First-principles data

tetragonal PbO, uniaxial [100] strain of +2%, laterally clamped
functional: MN15
calculated direct gap Eg,dir: 4.615 eV
experiment: unstrained PbO (P4/nmm): smallest direct gap = 2.84 eV (300 K, optical absorption)

HgBe2Zn2STe4 (space group P1)
functional: DFT (r2SCAN)
calculated direct gap Eg,dir: 1.995 eV

Ga5Al2As4P3 (space group R3m)
functional: hybrid DFT (HSE06)
calculated direct gap Eg,dir: 1.975 eV

Mg5HgS4Se2 (space group P3m1), (11-20) biaxial strain, ε = -4.5%
functional: MGGAC
calculated direct gap Eg,dir: 2.131 eV

In8Al2P8BiSb (space group Pm)
functional: HSE12
calculated direct gap Eg,dir: 0.809 eV

LiNb13O33 (space group C2/m), sheared by +0.75% between the [100] and [010] axes
functional: HISS
remark: doubtful: the cells may differ in a second way, such as a distortion that only some of them made, so their differences needn't come from the stated change
calculated direct gap Eg,dir: 4.466 eV
hole effective mass (harmonic mean over directions): 6.729 mₑ

SrRuO3 (space group P2_1/m)
functional: hybrid DFT (HSE06)
calculated direct gap Eg,dir: 1.505 eV
GH: 74.12 GPa
VRH Young's modulus: 189.5 GPa
Voigt-Reuss-Hill Poisson ratio ν_VRH: 0.278
longitudinal sound velocity vl (polycrystalline): 6.171 km s⁻¹
polycrystalline shear wave velocity: 3.421 km s⁻¹
experiment: SrRuO3 (Pnma): shear modulus = 60.1 GPa (sound velocities), Young's modulus = 161 GPa (sound velocities), Poisson's ratio = 0.343 (polycrystal, 97% dense, ultrasonic pulse-echo), longitudinal speed of sound = 6.31 km/s (at 97% of the theoretical density, at room temperature, by ultrasonic pulse-echo, on a sintered polycrystal), transverse speed of sound = 3.083 km/s (polycrystal, 295 K, experimental column of Table IV)

CaCdO2 (space group P4/nmm)
functional: PBE0-1/3
calculated direct gap Eg,dir: 4.548 eV
experiment: Cd0.5Ca0.5O (alloy, Fm-3m): optical gap = 2.83 eV

Rb2CuAgHfTe4 (space group C222), under 4 GPa
functional: SCAN0
calculated direct gap Eg,dir: 3.022 eV

ZrS2O6 (space group P-3m1)
functional: evGW@r2SCAN
calculated direct gap Eg,dir: 7.133 eV

Cd5HgS5Te (space group P3m1)
functional: M08-HX
calculated direct gap Eg,dir: 2.580 eV

SiCl4 (space group I-43m), under 0.5 GPa
functional: DD-r2SCANH
calculated direct gap Eg,dir: 10.28 eV

CdBiAsO5 (space group P-1), biaxially strained by +3% in the (001) plane, cell otherwise fixed
functional: hybrid DFT (HSE06)
calculated direct gap Eg,dir: 4.591 eV

ordered Mg0.6Zn0.4Te (space group Cm)
functional: hybrid DFT (HSE06)
calculated direct gap Eg,dir: 2.797 eV

CaZrN2 (space group R-3m), on the lattice of SrZrN2
functional: hybrid DFT (HSE06)
calculated direct gap Eg,dir: 2.229 eV

Cd2Mg6S5Te3 (space group P3m1), +0.5% biaxial strain in the (0001) plane
functional: optB88-vdW
calculated direct gap Eg,dir: 0.675 eV